Simulation summary

- aluminum molybdenum oxide (Al₃MoO₆) (R3̄): HSE06 hybrid DFT HSE06 bulk modulus 245 GPa, elastic shear modulus μ at the HSE06 level 135 GPa, modulus of elasticity (HSE06) 341 GPa
- Os-In-Ga compound OsIn₂Ga (P4₂/mnm): HSE06 hybrid DFT HSE06 bulk modulus 117 GPa, elastic shear modulus μ at the HSE06 level 69 GPa, modulus of elasticity (HSE06) 174 GPa
- delafossite CuGaO₂: HSE06 hybrid DFT HSE06 bulk modulus 170 GPa, elastic shear modulus μ at the HSE06 level 63 GPa, modulus of elasticity (HSE06) 169 GPa; vs experiment: bulk modulus = 202 GPa (delafossite, powder)
- magnesium oxide (MgO) (P6₃/mmc): HSE06 hybrid DFT HSE06 bulk modulus 166 GPa, elastic shear modulus μ at the HSE06 level 123 GPa, modulus of elasticity (HSE06) 296 GPa; vs experiment: MgO (Fm-3m): bulk modulus = 162.2 GPa (298 K, isothermal); MgO (periclase, Fm-3m): shear modulus = 130 GPa (298 K); MgO (rock-salt, Fm-3m): Young's modulus = 300 GPa
- Li₂Ta₅Os₃Ir₃Al₂Sn₃ (C2): HSE06 hybrid DFT HSE06 bulk modulus 211 GPa, elastic shear modulus μ at the HSE06 level 109 GPa, modulus of elasticity (HSE06) 279 GPa
- Ti₂Co₂GeTe (I4̄2d): HSE06 hybrid DFT HSE06 bulk modulus 168 GPa, elastic shear modulus μ at the HSE06 level 95 GPa, modulus of elasticity (HSE06) 239 GPa
- ordered Ga₀.₂Al₀.₈N (R3m): HSE06 hybrid DFT HSE06 bulk modulus 210 GPa, elastic shear modulus μ at the HSE06 level 127 GPa, modulus of elasticity (HSE06) 317 GPa